AgCu(NH3)4(SCN)3 (C2/m): theory against experiment

### Volume
| source | value | notes |
|---|---|---|
| r2SCAN+rVV10 | 11.25 Å³/atom | calculated |
| expt. | 12.01 Å³/atom | 298 K, diffraction |